Computed values

PBE+D3 run on β-quartz silica, -2.4% biaxial strain in the (0001) plane, other dimensions held (remark: doubtful) finished: hole conductivity effective mass (directional harmonic mean) = 2.154 m0
DFT (PBEsol) run on Al3V3N8 [Pm] finished: a = 7.481 Å, unit cell dimension b = 3.176 Å, lattice parameter c = 7.788 Å, crystal density = 3.495 g/cm³, mean distance to the closest neighbouring atom = 1.802 Å, interaxial angle β in the conventional cell = 117.4 °
DFT (PBE) run on AlZnEuP2 [Cm, #8] finished: crystal density = 5.128 g/cm³, mean distance to the closest neighbouring atom = 2.544 Å
DFT (PBE) run on AlGa5P6 [C222, #21] finished: E_form = -0.46 eV/atom
Tersoff (force field) run on diamond-cubic silicon [Fd-3m, #227], at 8 GPa finished: mean atomic volume = 18.7 Å3/atom; vs measured: Si (Fd-3m) at ambient pressure: volume 20.02 Å³/atom (diffraction)
DFT (PBE) run on MoWC [P3m1, #156] finished: density of states within about 0.2 eV of the Fermi energy = 0.459 states/eV per atom, mean Fermi velocity ⟨v_F⟩ = 6.622 10⁵ m/s
PBE+U run on MnNiMo2O8 [C2/m] finished: a = 9.827 Å, unit cell dimension b = 9.051 Å, lattice parameter c = 7.830 Å, interaxial angle β in the conventional cell = 114.0 °
MACE-MPA-0 (machine-learned potential) run on Ag3YC [Pm-3m, #221] finished: polycrystalline shear modulus in the Voigt-Reuss-Hill approximation = 8.07 GPa, Young's modulus E in the Hill approximation = 23.38 GPa, elastic tensor component C11 = 112.1 GPa, elastic tensor component C12 = 58.29 GPa, elastic tensor component C44 = 2.47 GPa
SevenNet-0 (machine-learned potential) run on BaAlGaO3Cl2 [P-62c] finished: E_form = -2.30 eV/atom
PET-OMAD-S+D3(BJ) (machine-learned potential) run on PtHfSi [F-43m, #216] finished: bulk modulus = 194 GPa
TPSS run on NbWSrTlO6 [F-43m, #216], on the lattice of KSrWNbO6 finished: calculated band gap = 0.00 eV
DFT (r2SCAN) run on PbSi4C4Sn [P3m1] (remark: doubtful: it includes the strain energy of another functional's geometry) finished: E_form = 0.26 eV/atom
DFT (PBE) run on Al2LuLaO6 [P4/mmm, #123] (remark: doubtful) finished: hole conductivity effective mass (directional harmonic mean) = 0.889 m0
hybrid DFT (HSE06) run on Hg3SSeTe [P3m1, #156] finished: calculated band gap = 0.00 eV
DFT (PBEsol) run on NbTaAsP [Imm2, #44], -1.6% biaxial strain in the (100) plane finished: d_max from Nb to its first coordination shell = 2.573 Å, strain component in the direction normal to (100) = 1.429 %
optB88-vdW run on SnCu2Ag [Amm2, #38], -1.5% biaxial strain in the (100) plane finished: mean atomic volume = 16.1 Å3/atom
MACE-MPA-0 (machine-learned potential) run on NiCo7Fe8 [P4/mmm, #123], -1% biaxial strain in the (001) plane finished: E_strained − E_unstrained = 1.828 meV atom⁻¹, mean biaxial stress (tension positive) = -2.455 GPa
DFT (LDA) run on indium phosphide [P63/mmc, #194] finished: E_form = 0.03 eV/atom; vs measured: InP (F-43m): formation enthalpy -88.7 kJ/mol, or -0.46 eV/atom (298 K)
DFT (PBEsol) run on PbGe7 [P3m1, #156], +1.2% uniaxial strain along [1-100] finished: density of states within about 0.2 eV of the Fermi energy = 0.150 states/eV per atom
WC run on Ni6PtFe [Fm-3m, #225] (remark: doubtful: it includes the strain energy of another functional's geometry) finished: E_form = -0.07 eV/atom
DFT (PBEsol) run on Ru2ZrBa3O9 [P4/mmm, #123] finished: crystal density = 7.066 g/cm³, mean distance to the closest neighbouring atom = 2.166 Å, a = 4.068 Å, lattice parameter c = 12.06 Å, mean distance between the ruthenium site and the 6 closest atoms = 2.010 Å
DFT (PBE) run on VTa3S10 [P4mm, #99], at 1 GPa finished: ΔV/V_0 = -2.006 %
PET-OMAD-S (machine-learned potential) run on InAlAs2 [P3m1], +3.6% uniaxial strain along [0001] finished: E_strained − E_unstrained = 10.33 meV atom⁻¹, applied uniaxial stress (σ > 0 for tension) = 3.631 GPa
DFT (LDA) run on SnTiPb2O6 [I4/m, #87], +1% biaxial strain in the (110) plane, other dimensions held finished: E_strained − E_unstrained = 2.963 meV atom⁻¹, mean biaxial stress (tension positive) = 4.235 GPa
DFT (LDA) run on V3Ge [P63/mmc, #194] finished: magnetic moment per atom = 0.00 μB per atom
rev-vdW-DF2 run on Mo3WTe8 [Imm2, #44], -2.4% biaxial strain in the (001) plane finished: calculated band gap = 0.59 eV
HSE06@PBE run on gallium selenide, freestanding sheet finished: calculated band gap = 2.59 eV
DFT (r2SCAN) run on magnesium sulfate [Cmcm, #63], -1.5% biaxial strain in the (001) plane finished: electron effective mass = 0.50 m0
DFT (r2SCAN) run on WReO6 [P4/mmm], -3.6% biaxial strain in the (001) plane, other dimensions held finished: density of states within about 0.2 eV of the Fermi energy = 0.157 states/eV per atom
DFT (PBE) run on bismuth oxide [P-421c, #114] (remark: doubtful: it includes the strain energy of another functional's geometry) finished: E_form = -1.17 eV/atom; vs measured: Bi2O3 (P21/c): formation enthalpy -577 kJ/mol (298 K)
Stillinger-Weber (force field) run on Hg2SeS [P-4m2], -1.2% biaxial strain in the (100) plane finished: E_strained − E_unstrained = 2.253 meV atom⁻¹, mean biaxial stress (tension positive) = -1.123 GPa
RPBE run on Hf2LaNaS6 [Amm2, #38] finished: hole conductivity effective mass (directional harmonic mean) = 0.760 m0